DFT results

Crystal, Symmetry, experiment, Method, Cell volume per atom [Å3/atom]
NaMgSb, Pnma, NaMgSb (P4/nmm): volume = 27.57 Å³/atom (diffraction), r2SCAN+rVV10, 26.0
Ti3O, R-3, Ti3O (P-31c): volume = 13.72 Å³/atom (diffraction), r2SCAN meta-GGA, 13.6
LiPd, Cmcm, LiPd (P-6m2): volume = 13.76 Å³/atom (diffraction), r2SCAN meta-GGA, 14.2
copper antimony ditelluride, P3m1, -, HSE06 hybrid DFT, 28.5